DFT (PBEsol) run on tetragonal BaPbHf2O6 (P4/mmm, No. 123), -1.5% biaxial strain in the (001) plane finished: computed energy gap = 3.38 eV
DFT (PBE) run on tetragonal KNaPbN2 (P-4m2, No. 115) (remark: doubtful) finished: electronic density of states near the Fermi level (within about 0.2 eV) = 0.140 states/eV per atom
DFT (PBEsol) run on monoclinic In2Ga2AsSb3 (Cm, No. 8), +1% biaxial strain in the (001) plane finished: strain-induced change in total energy = 1.520 meV atom⁻¹, mean in-plane normal stress in the tension-positive convention = 0.795 GPa
DFT (PBE) run on trigonal InScN2 (P3m1, No. 156), +2% uniaxial strain along [1-100] finished: computed Eg^dir = 1.411 eV
DFT (PBE) run on NaLaO2 (R-3m) finished: V/N = 16.7 Å³ per atom
PBE+D3(BJ) run on tetragonal bismuth oxyselenide (I4/mmm, No. 139), -0.8% uniaxial strain along [001] finished: lowest optical phonon frequency at Γ (imaginary shown as negative) = 54.96 1/cm
DFT (PBE) run on tetragonal Ti2Cr2Ni4Si7 (I4/mmm, No. 139) finished: largest local magnetic moment (spin contribution) = 0.000 μ_B
rigid-ion Morse (force field) run on monoclinic SnZr2O6 (C2, No. 5) (remark: doubtful) finished: lowest optical phonon frequency at Γ (imaginary shown as negative) = 28.00 1/cm
EAM (force field) run on cubic TiCoAl2 (Fm-3m, No. 225) finished: V/N = 15.7 Å³ per atom
DFT (PBEsol) run on monoclinic Ru2RhNi (P2/m, No. 10), on the lattice of Ru2CoNi finished: mean NN distance = 2.461 Å, average nearest-neighbor distance at the 14-coordinate Rh site = 2.692 Å
DFT (PBEsol) run on tetragonal KYTiO4 (P4/nmm, No. 129), on the lattice of KLaTiO4 finished: computed Eg^dir = 2.262 eV
PET-OMat-S (machine-learned potential) run on cubic TaTi3C4 (P-43m, No. 215) finished: B0 = 167 GPa
DFT (PBE) run on rock salt cadmium telluride (Fm-3m, No. 225) finished: electronic density of states near the Fermi level (within about 0.2 eV) = 0.444 states/eV per atom, mean Fermi velocity ⟨vF⟩ = 5.385 10⁵ m/s
optB88-vdW run on hexagonal TaNbN2 (P-6m2, No. 187), -2% uniaxial strain along [0001] finished: V/N = 10.8 Å³ per atom
DFT (PBEsol) run on rhombohedral Zn5S4Se (R3m, No. 160) finished: directional harmonic mean hole mass ⟨1/mh*⟩⁻¹ = 0.389 m₀
DFT (PBEsol) run on hexagonal SiCO4 (P63mc, No. 186) (remark: doubtful) finished: directional harmonic mean hole mass ⟨1/mh*⟩⁻¹ = 1.312 m₀
DFT (PBEsol) run on monoclinic HfTi3Si4 (Pm, No. 6), -1.2% uniaxial strain along [001] finished: electronic density of states near the Fermi level (within about 0.2 eV) = 0.284 states/eV per atom, strain-induced change in total energy = 1.297 meV atom⁻¹, uniaxial stress σ (positive in tension) = -2.178 GPa
DFT (PBEsol) run on trigonal Al2PSb (P3m1, No. 156) finished: lattice parameter a = 4.095 Å, unit cell dimension c = 6.772 Å, density = 3.490 g/cm3, mean NN distance = 2.452 Å, min. Sb–1NN distance = 2.591 Å, longest Sb bond length in the first coordination shell = 2.663 Å
HSE06@PBE run on rock salt sodium bromide, at 1.5 GPa finished: computed Eg^dir = 5.514 eV; vs measured: NaBr (NaCl structure, Fm-3m) at ambient pressure: band gap = 7.5 eV (approximate value)
CHGNet 0.3.0 (machine-learned potential) run on 4H-germanium finished: B0 = 55 GPa; vs measured: Ge (diamond, Fd-3m): bulk modulus = 75 GPa (300 K)
DFT (r2SCAN) run on rhombohedral IrAl3 (R-3m, No. 166), -0.8% uniaxial strain along [1-100] finished: V/N = 15.0 Å³ per atom
DFT (r2SCAN) run on monoclinic FeNiBP (Pm, No. 6), at 8 GPa finished: electronic density of states near the Fermi level (within about 0.2 eV) = 0.474 states/eV per atom
DFT-LDA run on Sn (Pm-3m) finished: isotropic shear modulus μ (Hill approximation) = 16.05 GPa, Young's modulus (Voigt–Reuss–Hill average) = 44.00 GPa, elastic modulus C11 = 130.2 GPa, elastic modulus C12 = 19.67 GPa, elastic modulus C44 = 4.59 GPa, ν_VRH = 0.370; vs measured: Sn (I41/amd): shear modulus = 18 GPa, Young's modulus = 50 GPa, Poisson's ratio = 0.33 (293 K, annealed)
DFT (PBEsol) run on rhombohedral Ba2Zr2Ti3O12 (R-3, No. 148) (remark: doubtful) finished: directional harmonic mean hole mass ⟨1/mh*⟩⁻¹ = 2.337 m₀
r2SCAN+rVV10 run on rhombohedral TiVCN (R3m, No. 160), on the lattice of TiNbCN finished: electronic density of states near the Fermi level (within about 0.2 eV) = 0.478 states/eV per atom, mean Fermi velocity ⟨vF⟩ = 3.832 10⁵ m/s
DFT (r2SCAN) run on tetragonal Sr2HfTiO6 (P4/m, No. 83) finished: CBM effective mass = 0.71 m₀
PET-MAD-S 1.6 (machine-learned potential) run on monoclinic WIr3O8 (C2/m, No. 12) finished: V/N = 10.9 Å³ per atom
DFT (PBEsol) run on rhombohedral InGa2AlO6 (R3, No. 146) finished: directional harmonic mean hole mass ⟨1/mh*⟩⁻¹ = 1.637 m₀
DFT (PBEsol) run on rhombohedral AgNaCl2 (R-3m, No. 166) (remark: without LO-TO splitting) finished: highest phonon wavenumber at q = 0 (without LO–TO splitting) = 186 1/cm
GW (G₀W₀@PBE) run on vacancy-ordered double perovskite cesium hexachlorotitanate, at 6 GPa finished: computed energy gap = 4.49 eV; vs measured: Cs2TiCl6 (Fm-3m): optical gap = 2.54 eV (film, optical absorption onset)
SevenNet-l3i5 (machine-learned potential) run on MoCoNi2 (F-43m) finished: V/N = 12.0 Å³ per atom
AM05 run on KBaF3 (Pm-3m) finished: CBM effective mass = 0.48 m₀